At the GGA-PBE level, the neutral N vacancy (VN) (next to 5 Ta) in Ta5NbC3N3 in Imm2, orthorhombic (36-atom cell) shows a density of states within about 0.4 eV of the Fermi level of 0.330 states/eV per atom.
At the r²SCAN+D3(BJ) level, Zn substituting for In (next to 1 In and 3 S) in In2SeS in P-6m2 (6.25% Zn) (remark: doubtful: the moment doesn't fit the electron count, so bands are partly filled on this k-mesh) shows a net spin moment of the cell of 0.555 μB and a largest spin moment on one atom of 0.034 μB.
According to PBE+D3(BJ), a (1 0 0) slab of SrGa4 in I4/mmm, tetragonal (4.4 Å film) has a work function of 3.84 eV.
At the PBE+D3(BJ) level, Hf2TaS2Se4 in Cm, monoclinic shows a mean spacing of the layers of 6.022 Å.
According to PET-MAD-S 1.6 (machine-learned potential), the (110) surface of galena (PbS) in Fm-3m (16.7 Å film) has a surface energy of 0.34 J/m².
At the GGA-PBE level, a (1 1 0) slab of Fe2CoNi in P4/mmm, tetragonal (5.4 Å film) shows a density of states within about 0.2 eV of the Fermi level of 1.127 states/eV per atom, a spin polarisation near the Fermi level of -71.50 % and a largest spin moment on one atom of 2.886 μB.
According to r²SCAN, the (100) surface of GaSb in I-4m2 (13.9 Å film) (remark: doubtful: it includes the strain energy of another functional's geometry) has a surface energy of 0.39 J/m².
According to WC, the (001) surface of Fe2Si in I4/mmm (4.4 Å film) has a density of states within about 0.2 eV of the Fermi level of 1.089 states/eV per atom, a spin polarisation near the Fermi level of -44.61 % and a largest spin moment on one atom of 1.938 μB.
According to GGA-PBEsol, a (1 1 0) slab of monoclinic Nb6C5 in C2/m, monoclinic (9.0 Å film) has a density of states within about 0.2 eV of the Fermi level of 0.504 states/eV per atom.
At the GGA-PBE level, the (110) surface of ScTaGe4 in F222 (6.7 Å film) shows a mean distance to the nearest neighbour of 2.594 Å, a distance between the film's outermost nuclei of 6.293 Å and a shortest distance between two atoms of 2.545 Å.
At the SevenNet-l3i5 (machine-learned potential) level, Ni2MnAl in P4/mmm, tetragonal shows a volume of 12.0 Å³ per atom.
According to GGA-PBE, a (0 1 0) slab of Ga2AlNP2 in Cm, monoclinic (7.3 Å film) has a surface energy of 0.73 J/m².
According to TASK, BaSrZrPbO6 in F-43m, cubic has a mean electron mass of 0.36 electron masses.
At the LDA level, a (11-20) slab of CdZnSe2 in P3m1, trigonal (6.2 Å film) shows a surface energy of 0.42 J/m².
According to SevenNet-l3i5 (machine-learned potential), Hf substituting for Ti in TiAl3 in C2/m (1 in 6) has a substitution energy of 0.29 eV.
At the GGA-PBEsol level, a (0 1 0) slab of TaNbAsP in Imm2, orthorhombic (5.1 Å film) shows a work function of 4.52 eV.
In the lab, unstrained BaAlSiH (P3m1) shows a = 4.309 Å (powder). According to GGA-PBE, BaAlSiH in P3m1 (under +0.5% of biaxial strain in the (0001) plane (on the ordered crystal's own axes)) has a lattice constant a of 4.350 Å and a lattice constant c of 5.210 Å.
At the LDA level, Y2PtZn in P4/mmm, tetragonal shows a density of states within about 0.2 eV of the Fermi level of 0.600 states/eV per atom and a mean Fermi velocity of 4.517 10⁵ m/s.
At the r²SCAN+rVV10 level, a Sb dopant on a Sn site (SbSn) (3-fold site) in Sn2SiS4 in P21/c, monoclinic (1 in 8) (remark: doubtful: it includes the strain energy of another functional's geometry) shows a substitution energy of 1.55 eV.
According to r²SCAN, a (1 0 0) slab of Ni2MnGa in I4/mmm, tetragonal (5.6 Å film) has a density of states within about 0.2 eV of the Fermi level of 0.589 states/eV per atom, a spin polarisation near the Fermi level of -22.55 % and a largest spin moment on one atom of 4.102 μB.
According to r²SCAN, a neutral In vacancy in InGa2P3 in I-4m2 (30-atom cell) has a mean outward shift of the defect site's first shell of neighbours of -0.283 Å and a largest shift of a host atom of 0.336 Å.
Experiment gives bulk SiO2 (P42/mnm) an optical gap of 8.75 eV (single crystal, 290 K, optical absorption threshold). At the BLYP level, the (0001) surface of alpha-quartz SiO2 in P3121 (9.2 Å film) shows a calculated smallest direct gap of 3.564 eV.
At the r²SCAN+D3(BJ)-ATM level, the neutral O vacancy (VO) (next to 6 Mg) in Mg2ZnO3 in P-3m1, trigonal (24-atom cell, from the pure elements) shows a defect formation energy of 7.44 eV.
According to MACE-MPA-0 (machine-learned potential), a (0 1 0) slab of TiTa in Cmmm, orthorhombic (4.6 Å film) has a surface energy of 1.85 J/m².
According to AM05, the (101) surface of beta-BaZn2As2 in I4/mmm (7.8 Å film) has a surface energy of 0.69 J/m².
Experiment gives WN (P-6m2) a volume of 10.23 Å³/atom (diffraction). At the LDA level, WN in P63mc shows a volume of 11.3 Å³ per atom.
At the GGA-PBE level, Li8ZrO6 in R-3, rhombohedral shows a calculated widest gap near the Fermi level of 5.088 eV and a calculated gap between filled and empty levels of 5.088 eV.
According to PBE+D3, a 2D slab of Bi2Sb2Se3Te3 in Cm, monoclinic (2 layers) (remark: doubtful) has an electron affinity of 4.90 eV.
According to LDA, the (11-20) surface of CdZnTe2 in P3m1 (8.8 Å film) (remark: doubtful: it includes the strain energy of another functional's geometry) has a surface energy of 0.33 J/m².
At the r²SCAN+rVV10 level, Ta4Nb2N3 in C2/m, monoclinic (remark: doubtful: it includes the strain energy of another functional's geometry) shows an energy of mixing from Nb2N and Ta2N in the P-31m structure of -3.347 meV/atom.
According to r²SCAN, a (1 0 0) slab of Mg3SSe2 in I-4m2, tetragonal (8.3 Å film) has an ionization potential of 6.56 eV.
At the WC level, a neutral K self-interstitial (K_{i}) in K2TaNbO6 in P4/mmm, tetragonal (30-atom cell, from the pure elements) (remark: doubtful: it includes the strain energy of another functional's geometry) shows a defect formation energy of 4.33 eV.